Simulation summary

| Formula | Symmetry | System | Method | Remark | Calculated band gap [eV] | lab value |
|---|---|---|---|---|---|---|
| α-aluminum trifluoride | R-3c, #167 | +1.5% shear strain between [1-100] and [11-20] | HSE06@PBE | - | 10.24 | unstrained AlF3 (R-3c): band gap 11.0 eV (approximate value) |
| YNbO4 | P-4m2 | - | GW (G0W0 from PBE) | - | 2.87 | YNbO4 (C2/c): band gap 4.1 eV |
| AgScF<sub>4</sub> | R-3m, #166 | - | rev-vdW-DF2 | - | 2.39 | - |
| ordered W<sub>0.75</sub>Mo<sub>0.25</sub>Te<sub>2</sub> | Pm, #6 | at 2 GPa | DFT (PBEsol) | - | 0.00 | - |
| TaSbO<sub>5</sub> | I4mm, #107 | at 5 GPa | optB86b-vdW | - | 1.98 | - |
| Sn2S3Te | R-3m | -2% uniaxial strain along [11-20] | DFT (PBEsol) | doubtful: the gap is so narrow that the bands may be crossed or inverted | 0.09 | - |
| cubic double perovskite Ba<sub>2</sub>CaMoO<sub>6</sub> | - | - | GW (G0W0 from PBEsol) | - | 3.65 | - |
| carbon (C) | Fd-3m, #227 | - | HSE06@PBE | - | 5.22 | band gap 5.4 eV (diamond, 298 K) |
| silver aluminium telluride (AgAlTe<sub>2</sub>) | P-3m1, #164 | -1.5% biaxial strain in the (0001) plane | PW91 | - | 0.00 | unstrained AgAlTe2 (I-42d): band gap 2.27 eV (300 K, room-temperature measurement quoted from Tell et al.) |
| stannic oxide (SnO<sub>2</sub>) | C222<sub>1</sub>, #20 | - | HSE06@PBE | - | 3.68 | SnO2 (P42/mnm): band gap 3.6 eV (300 K, optical) |
| gallium(III) arsenide (GaAs) | - | - | r²SCAN0 | - | 1.81 | band gap 1.43 eV (sphalerite, at Γ) |
| MgCdSTe | P3m1, #156 | - | PBE+D3(BJ) | - | 0.75 | - |
| cubic Ba<sub>2</sub>BiTaO<sub>6</sub> | Fm-3m, #225 | +1.5% uniaxial strain along [001], other dimensions held | HSE06@PBE | - | 3.86 | Ba2BiTaO6 (R-3): band gap 3.2 eV (film, 40 nm, optical absorption) |
| Ta2O5 | C2/m | - | r2SCAN meta-GGA | - | 2.56 | Ta2O5 (phase not stated): band gap 3.9 eV |
| YN | P63/mmc | - | DFT-LDA | - | 0.62 | YN (Fm-3m): band gap 1.5 eV |
| MgZn<sub>2</sub>O<sub>3</sub> | P3m1, #156 | +1.5% biaxial strain in the (0001) plane | DFT-LDA | - | 1.20 | MgZn2O3 (alloy, P63mc): band gap 3.99 eV (film, optical transmission) |
| CdPbO<sub>2</sub> | P2<sub>1</sub>/m, #11 | - | HSE06 hybrid DFT | - | 1.87 | - |
| paraelectric antimony sulfide iodide | - | +1.2% uniaxial strain along [010] | HSE06@PBE | - | 2.27 | unstrained SbSI (paraelectric, Pnma): optical gap 1.95 eV (300 K, optical absorption edge) |
| YIn<sub>2</sub>GaN<sub>4</sub> | Cm, #8 | - | HSE06@PBE | - | 1.29 | - |
| diiron phosphide (Fe<sub>2</sub>P) | Fm-3m, #225 | - | DFT (PBEsol) | - | 0.00 | Fe2P (P-62m): band gap 0 eV (metallic, no gap) |
| InAlSb2 | Cm | +1.5% biaxial strain in the (010) plane, other dimensions held | DFT (PBEsol) | - | 0.22 | - |
| Al<sub>3</sub>P<sub>2</sub>As | Pmm2, #25 | +1.2% shear strain between [001] and [100] | r2SCAN meta-GGA | - | 1.62 | - |
| Sn<sub>6</sub>MgZnO<sub>8</sub> | - | ultrathin sheet, +2% biaxial strain in its plane | HSE06 hybrid DFT | - | 3.46 | - |
| Ti4Si3Ge | P2/m | +2% biaxial strain in the (100) plane, other dimensions held | DFT (PBE) | - | 0.00 | - |